{"formula": "Cu6Sn5", "sg": "C2/c, No. 15", "xc": "BEEF-vdW", "elastic constant C33 [GPa]": 112, "elastic constant C44 [GPa]": 26.4, "elastic constant C66 [GPa]": 31.5}
{"formula": "thenardite-type Cd2O4Si", "xc": "vdW-DF-cx", "elastic constant C33 [GPa]": 273, "elastic constant C44 [GPa]": 21.0, "elastic constant C66 [GPa]": 39.4}
{"formula": "c-BP", "xc": "revPBE+D3", "elastic constant C33 [GPa]": 358, "elastic constant C44 [GPa]": 201, "elastic constant C66 [GPa]": 201, "expt.": "C44 160 GPa (293 K)"}
{"formula": "skutterudite CoSb3", "xc": "AM05", "elastic constant C33 [GPa]": 205, "elastic constant C44 [GPa]": 54.0, "elastic constant C66 [GPa]": 54.0}
{"formula": "orthorhombic Bi2S3", "xc": "r²SCAN+D3", "elastic constant C33 [GPa]": 67.9, "elastic constant C44 [GPa]": 33.8, "elastic constant C66 [GPa]": 6.7}
{"formula": "B1 CHf", "xc": "RPBE", "elastic constant C33 [GPa]": 474, "elastic constant C44 [GPa]": 169, "elastic constant C66 [GPa]": 169, "expt.": "C44 180 GPa (B1 NaCl, 298 K)"}
{"formula": "monoclinic CsH2O4P", "sg": "P21/m, No. 11", "xc": "BEEF-vdW", "elastic constant C33 [GPa]": 31.7, "elastic constant C44 [GPa]": 10.0, "elastic constant C66 [GPa]": 6.2}
{"formula": "KAl3(SO4)2(OH)6", "sg": "R-3m", "xc": "BLYP", "elastic constant C33 [GPa]": 48.0, "elastic constant C44 [GPa]": 28.8, "elastic constant C66 [GPa]": 57.4}
{"formula": "ilmenite-type MgO3Si", "xc": "r²SCAN+D4", "elastic constant C33 [GPa]": 383, "elastic constant C44 [GPa]": 112, "elastic constant C66 [GPa]": 158, "expt.": "C33 382 GPa (ilmenite, single crystal), C44 104 GPa (single crystal, Brillouin spectroscopy at room conditions), C66 152 GPa (ilmenite, single crystal)"}
{"formula": "bixbyite In2O3", "xc": "revTPSS", "elastic constant C33 [GPa]": 232, "elastic constant C44 [GPa]": 58.6, "elastic constant C66 [GPa]": 58.6}
{"formula": "C54 Si2Ti", "sg": "Fddd, No. 70", "xc": "PBE+D3", "elastic constant C33 [GPa]": 443, "elastic constant C44 [GPa]": 76.5, "elastic constant C66 [GPa]": 129}
{"formula": "cubic F2Sr", "sg": "Fm-3m, No. 225", "xc": "r²SCAN+D3", "elastic constant C33 [GPa]": 130, "elastic constant C44 [GPa]": 33.5, "elastic constant C66 [GPa]": 33.5, "expt.": "C44 31.28 GPa (fluorite, single crystal, 300 K, ultrasonic)"}
{"formula": "rutile F2Fe", "sg": "P42/mnm, No. 136", "xc": "rev-vdW-DF2", "elastic constant C33 [GPa]": 166, "elastic constant C44 [GPa]": 33.3, "elastic constant C66 [GPa]": 74.2, "expt.": "C33 184 GPa (1.5 K)"}
{"formula": "rock-salt RbBr", "sg": "Fm-3m", "xc": "PBEsol", "elastic constant C33 [GPa]": 33.4, "elastic constant C44 [GPa]": 4.0, "elastic constant C66 [GPa]": 4.0, "expt.": "C44 3.8 GPa (cubic, single crystal, 300 K)"}
{"formula": "orthorhombic perovskite NaO3Os", "xc": "rVV10", "elastic constant C33 [GPa]": 246, "elastic constant C44 [GPa]": 63.6, "elastic constant C66 [GPa]": 69.4}
{"formula": "rocksalt SbY", "xc": "LDA", "elastic constant C33 [GPa]": 176, "elastic constant C44 [GPa]": 24.6, "elastic constant C66 [GPa]": 24.6}